{"formula": "rhombohedral CdNiTe2", "sg": "R-3m, no. 166", "xc": "PET-OMat-S (machine-learned potential)", "remark": "without LO-TO splitting", "highest Γ-point phonon frequency [cm⁻¹]": 181}
{"formula": "hexagonal BiClTe", "sg": "P63mc, no. 186", "experiment": "band gap = 0.77 eV (an absorption edge that doping may raise slightly, at 5 K, by infrared transmission, on thin flakes)", "xc": "GW (G0W0 from LDA)", "calculated bandgap energy [eV]": 1.75}
{"formula": "VPt3", "sg": "Pm-3m", "experiment": "VPt3 (phase not stated): ordered moment = 1 μB (for V, 1.7 K, atomically ordered)", "xc": "r²SCAN", "N(E) within ~0.2 eV of E_F [states/eV per atom]": 0.921, "average Fermi velocity [10⁵ m/s]": 3.136, "spin polarisation in the vicinity of the Fermi level [%]": 59.33, "maximum local spin moment [μ_B]": 1.701}
{"formula": "cubic Fe3O4", "sg": "Fd-3m, no. 227", "case": "-1.6% biaxial strain in the (110) plane", "experiment": "unstrained Fe3O4 (Fd-3m): density = 5.2 g/cm³ (293 K)", "xc": "GGA-PBEsol", "remark": "not the ground state", "crystal density [g/cm^3]": 5.920, "avg. NN distance r_NN [Å]": 1.905, "shortest O nearest-neighbour distance [Å]": 1.895, "longest center-to-vertex distance in the O coordination polyhedron [Å]": 1.926, "strain component in the direction normal to (110) [%]": 2.373}
{"formula": "monoclinic MgS3Zn2", "sg": "Cm, no. 8", "case": "Imm2 order", "xc": "DFT-LDA", "lattice parameter along the a axis [Å]": 6.621, "b lattice parameter [Å]": 11.46, "lattice parameter c [Å]": 3.809, "crystal density [g/cm^3]": 3.527, "avg. NN distance r_NN [Å]": 2.317}
{"formula": "O2W", "case": "2D form", "xc": "GGA-PBE", "remark": "without LO-TO splitting", "highest Γ-point phonon frequency [cm⁻¹]": 695}
{"formula": "trigonal Hf2S6Ti", "sg": "P-3m1, no. 164", "case": "-0.8% biaxial strain in the (0001) plane", "xc": "PBE+D3(BJ)", "remark": "doubtful: the gap is so narrow that the bands may be inverted", "hole effective mass (harmonic mean over directions) [m_e]": 0.563}
{"formula": "CdInAlO4", "case": "sheet", "xc": "GGA-PBE", "remark": "doubtful", "E_vac − E_VBM [eV]": 4.82}